Computed values

Bi2Se2ICl in Pmn21; r²SCAN+D3(BJ); average volume per atom 31 Å³/atom
yttrium niobate (YNbO4) in P21/c, under biaxial strain of -1.5% in the (100) plane; DFT (PBEsol) (remark: doubtful); electron effective mass 0.65 mₑ
Hg2SSe in P-4m2, on the lattice of Cd2SSe; PET-MAD-S 1.6 (machine-learned potential) (remark: without LO-TO splitting); highest optical phonon frequency at Γ 232 cm⁻¹
bismuth scandate (BiScO3) in R3c, under 3 GPa pressure; PET-OMat-S (machine-learned potential); average volume per atom 14 Å³/atom; vs experimental value: BiScO3 (C2) at ambient pressure: volume 13.73 Å³/atom (diffraction)
tetragonal tungsten trioxide in P4/ncc; PET-OMat-S (machine-learned potential); average volume per atom 14 Å³/atom; vs experimental value: volume 13.74 Å³/atom (diffraction)
CuFeC in Fdd2; DFT (PBE); unit-cell edge length a 7.971 Å; lattice constant b 9.248 Å; lattice parameter c 6.139 Å
SnPtTe4 in P2/m; rev-vdW-DF2; near-Fermi-level density of states (DOS, window half-width ≈ 0.2 eV) 0.420 states/eV per atom
B2NP in Amm2, at 3 GPa; PET-OMat-S+D3(BJ) (machine-learned potential); average volume per atom 11 Å³/atom